DFT results

DFT-LDA run on Ba2 Fe1 Pb1 S6 (P4/mmm, no. 123) finished: reflectance at 589 nm = 32.06 %, refractive index at 589 nm = 1.798, extinction coefficient at 589 nm = 1.660, refractive index at 193 nm = 1.612, extinction coefficient at 193 nm = 1.563
GGA-PBEsol run on Ca2 Te3 Y1 (P-3m1, no. 164) finished: volume = 29.8 Å³/atom
WC run on Ni2SiO4 (Fd-3m) finished: largest spin moment on one atom = 1.593 μB; vs measured: Ni2SiO4 (Pnma): ordered moment 2.03 μB (for Ni, 2 K, neutron powder diffraction)
PET-OMat-S (machine-learned potential) run on S1 Se3 Te1 Zn5 (R3m, no. 160) finished: energy of formation = -0.36 eV/atom
GGA-PBEsol run on Co1 In1 Re1 (I4mm, no. 107) finished: lowest optical phonon at the zone centre (negative if imaginary) = 98.16 cm⁻¹
HSE06+D3 run on tetragonal CHN, at 4 GPa finished: calculated band gap = 7.67 eV
rMS-RPBEl run on B2 In1 N1 Sb2 (P3m1, no. 156) finished: volume = 18.0 Å³/atom
HSE run on Ag1 Cl2 F4 Fr1 Sn1 (C2, no. 5), +0.8% biaxial strain in the (001) plane finished: longest distance from Cl to its first shell of neighbours = 2.645 Å
HSEsol+SOC run on Co1 Ge2 (P42/mnm, no. 136) finished: volume = 15.8 Å³/atom
HSE run on Ag6 Ca1 Ga2 (P4/mmm, no. 123) finished: volume = 19.4 Å³/atom
LAK run on Pd5 Pt3 W4 (C2, no. 5) finished: density of states within about 0.4 eV of the Fermi level = 0.490 states/eV per atom
HISS run on Au1 Ga2 Ni1 Zn4 (P4/mmm, no. 123), on the lattice of Zn4NiCuGa2 finished: calculated band gap = 0.00 eV
DD-RSH-CAM run on C3H5AuIN (P21/m, no. 11) finished: calculated band gap = 5.80 eV
DFT-LDA run on Co1 Mg1 O6 Zn2 (R3, no. 146), at 5 GPa (remark: doubtful: the average over energy may be far from the value at the Fermi level itself, and can even change the other way) finished: density of states within about 0.2 eV of the Fermi level = 0.535 states/eV per atom, spin polarisation near the Fermi level = -40.86 %
rVV10 run on Ge1 S1 Se3 W1 (Pm, no. 6) finished: volume = 23.4 Å³/atom
HSE run on Ge2 S1 Sn1 Te2 (P-3m1, no. 164), at 3 GPa finished: density of states within about 0.2 eV of the Fermi level = 0.021 states/eV per atom